First-principles data

At the GFN1-xTB (tight binding) level, ordered ZrS₀.₅Se₁.₅ in P3m1, No. 156 (remark: doubtful: it relaxed to a cell whose proportions differ from the given one's by over 8%; without LO-TO splitting) shows a highest-frequency Γ mode without LO–TO splitting of 252 cm^-1.
At the PET-OMAD-S (machine-learned potential) level, CsCl-type ScRu ((111) biaxial strain, ε = +2%) (remark: without LO-TO splitting) shows a highest-frequency Γ mode without LO–TO splitting of 221 cm^-1.
According to PET-OMAD-S (machine-learned potential), K₂WO₄ in C2/m, No. 12 ((001) biaxial strain, ε = +0.8%) (remark: without LO-TO splitting) has a highest-frequency Γ mode without LO–TO splitting of 914 cm^-1. As measured, unstrained K2WO4 (C2/m) has a highest zone-centre phonon of 927 cm⁻¹ (powder, Raman spectroscopy).
At the PBE+D3(BJ) level, SnPtS₄ in C2/m, No. 12 ((001) biaxial strain, ε = -1.5%) (remark: without LO-TO splitting) shows a highest-frequency Γ mode without LO–TO splitting of 333 cm^-1.
According to RPBE, rock-salt LaP in Fm3̄m, No. 225 ((001) biaxial strain, ε = +2.4%) (remark: without LO-TO splitting) has a highest-frequency Γ mode without LO–TO splitting of 176 cm^-1.
At the PBEsol level, ordered Sc₀.₅Al₀.₅N in P4̄m2, No. 115 (remark: without LO-TO splitting) shows a highest-frequency Γ mode without LO–TO splitting of 653 cm^-1.
At the MACE-MPA-0 (machine-learned potential) level, a sheet of IrO₂ (remark: without LO-TO splitting) shows a highest-frequency Γ mode without LO–TO splitting of 483 cm^-1.
According to PET-OMat-S (machine-learned potential), GaAl₂N₂As in Imm2, No. 44 (remark: without LO-TO splitting) has a highest-frequency Γ mode without LO–TO splitting of 648 cm^-1.
According to SevenNet-l3i5 (machine-learned potential), PbSi₄C₅ in R3m, No. 160 (remark: without LO-TO splitting) has a highest-frequency Γ mode without LO–TO splitting of 871 cm^-1.
At the PBE level, ordered In₀.₅Ga₀.₅Sb in P3m1, No. 156 ((0001)-plane biaxial strain: -3%, cell clamped out of plane) (remark: without LO-TO splitting) shows a highest-frequency Γ mode without LO–TO splitting of 208 cm^-1.
At the SevenNet-0 (machine-learned potential) level, ordered Ga₀.₅Al₀.₅N in P3m1, No. 156 (remark: without LO-TO splitting) shows a highest-frequency Γ mode without LO–TO splitting of 660 cm^-1.
According to PET-OMAD-S (machine-learned potential), In₅NP₂As₂ in R3m, No. 160 (remark: without LO-TO splitting) has a highest-frequency Γ mode without LO–TO splitting of 499 cm^-1.
At the PBEsol level, BaCl₂ in Pnma, No. 62 ((100) biaxial strain, ε = -2.25%) (remark: without LO-TO splitting) shows a highest-frequency Γ mode without LO–TO splitting of 216 cm^-1.
At the PET-MAD-S 1.6 (machine-learned potential) level, Hf₄CN₂ in I4/mmm, No. 139 (remark: without LO-TO splitting) shows a highest-frequency Γ mode without LO–TO splitting of 639 cm^-1.
At the EAM (force field) level, L12 CuNi₃ (pressure: 2 GPa) (remark: without LO-TO splitting) shows a highest-frequency Γ mode without LO–TO splitting of 317 cm^-1.
At the MACE-MPA-0+D3(BJ) (machine-learned potential) level, InGa2AlSe6 in Cm (remark: doubtful: it relaxed to a cell whose proportions differ from the given one's by over 8%; without LO-TO splitting) shows a highest-frequency Γ mode without LO–TO splitting of 274 cm^-1.
According to PET-OMAD-S (machine-learned potential), Ga5Al3P3As5 in P3m1 (remark: without LO-TO splitting) has a highest-frequency Γ mode without LO–TO splitting of 426 cm^-1.
According to SevenNet-l3i5 (machine-learned potential), Zn₆MnO₈ in Fm3̄m, No. 225 (remark: without LO-TO splitting) has a highest-frequency Γ mode without LO–TO splitting of 538 cm^-1.
At the vdW-DF-cx level, rock-salt NaF in Fm3̄m, No. 225 (uniaxially strained by -1% along [110]) (remark: without LO-TO splitting) shows a highest-frequency Γ mode without LO–TO splitting of 235 cm^-1. Measurements on unstrained NaF (Fm-3m) find a highest zone-centre phonon of 250.5 cm⁻¹.
According to PBEsol, ordered Sc₀.₅In₀.₅N in P4/mmm, No. 123 (under +3.38% shear between [100] and [001]) (remark: without LO-TO splitting) has a highest-frequency Γ mode without LO–TO splitting of 508 cm^-1.
At the PET-OMat-S (machine-learned potential) level, ordered HgS₀.₅Se₀.₅ in P3m1, No. 156 (remark: without LO-TO splitting) shows a highest-frequency Γ mode without LO–TO splitting of 223 cm^-1.
According to PBE+D3, ordered Sn₀.₅Ge₀.₂₅Si₀.₂₅ in P4̄m2, No. 115 (pressure: 4.5 GPa) (remark: without LO-TO splitting) has a highest-frequency Γ mode without LO–TO splitting of 357 cm^-1.
According to r2SCAN, SnWO₅ in Pmc2₁, No. 26 (remark: without LO-TO splitting) has a highest-frequency Γ mode without LO–TO splitting of 1036 cm^-1.
At the r2SCAN level, HfPtSi in F4̄3m, No. 216 (remark: without LO-TO splitting) shows a highest-frequency Γ mode without LO–TO splitting of 260 cm^-1.